{"formula": "Si2 Ta1 Zr1", "sg": "P2_1/m", "case": "under uniaxial strain of -2.4% in the [001] direction", "xc": "DFT-PBEsol", "density of electronic states g(E) within roughly 0.2 eV on either side of the Fermi level [states/eV per atom]": 0.456, "strain energy [meV atom⁻¹]": 5.811, "stress along the uniaxial loading direction (positive for tension) [GPa]": -4.875}
{"formula": "platinum (Pt)", "sg": "Fm-3m", "xc": "DFT-PBE", "total DOS at the Fermi energy [states/eV per atom]": 1.867, "Fermi-surface average of v_F [10⁵ m/s]": 4.310}
{"formula": "Al8 C3 Sn3", "sg": "C2/m", "xc": "PET-OMAD-S (machine-learned potential)", "mean atomic volume [A^3/atom]": 17.5}
{"formula": "Zn2TiGeO6", "sg": "R3", "xc": "rigid-ion Morse (force field)", "remark": "without LO-TO splitting", "highest phonon wavenumber at q = 0 (without LO–TO splitting) [cm⁻¹]": 833}
{"formula": "Ni1 Ru3 Y2", "sg": "R-3m", "case": "(11-20)-plane biaxial strain: +3%, cell clamped out of plane", "xc": "RPBE", "density of electronic states g(E) within roughly 0.2 eV on either side of the Fermi level [states/eV per atom]": 0.801}
{"formula": "NaCl-type tin selenide", "xc": "DFT-r2SCAN", "mean atomic volume [A^3/atom]": 27.3, "measured": "volume = 27.27 Å³/atom (diffraction)"}
{"formula": "Mo1 O6 V3", "sg": "R3", "xc": "SCAN", "remark": "doubtful: it includes the strain energy of another functional's geometry", "formation energy per atom [eV atom⁻¹]": -2.40}
{"formula": "hcp cadmium", "case": "(0001)-plane biaxial strain: +2%, cell clamped out of plane", "xc": "MACE-MPA-0 (machine-learned potential)", "remark": "without LO-TO splitting", "highest phonon wavenumber at q = 0 (without LO–TO splitting) [cm⁻¹]": 80}
{"formula": "Ag1 Pt7", "sg": "Fm-3m", "xc": "DFT-PBE", "calculated band-gap energy [eV]": 0.00}
{"formula": "Cu3 S4 Zn1", "sg": "P3m1", "xc": "MACE-MPA-0 (machine-learned potential)", "elastic stiffness c44 [GPa]": 18.05, "Poisson's ratio ν_H in the Hill approximation": 0.359, "aggregate compressional wave velocity V_P [km s⁻¹]": 4.902, "aggregate shear-wave velocity V_S [km s⁻¹]": 2.298, "elastic Debye temperature θ_D [K]": 290.8}
{"formula": "Cd1 Co3 O4", "sg": "P3m1", "xc": "DFT-HSE06", "largest atomic spin magnetic moment [μB]": 2.518}
{"formula": "As1 Ga1 P2 Sb2", "sg": "Cm", "xc": "PBE+D3(BJ)", "formation energy per atom [eV atom⁻¹]": 0.12}
{"formula": "CdSn2O3", "sg": "C2/m", "case": "+2.4% uniaxial strain along [010]", "xc": "HSEsol", "calculated band-gap energy [eV]": 1.85}
{"formula": "Li2 Nb2 O7 Sr1", "sg": "I4/mmm", "case": "(001)-plane biaxial strain: +3%, cell clamped out of plane", "xc": "DFT-PBEsol", "remark": "doubtful: the differences between the cells may be largely numerical noise or rounding", "hole effective mass (harmonic mean over directions) [m₀]": 1.775}
{"formula": "ordered CdS0.5Se0.5", "sg": "Cm", "xc": "SevenNet-0 (machine-learned potential)", "mean atomic volume [A^3/atom]": 28.1}
{"formula": "ordered Sn0.5Ge0.5Se", "sg": "Pm", "case": "[001], [010] shear strain component = +1.2%", "xc": "PET-OMAD-S (machine-learned potential)", "strain energy [meV atom⁻¹]": 0.160, "tangential stress [GPa]": 0.127}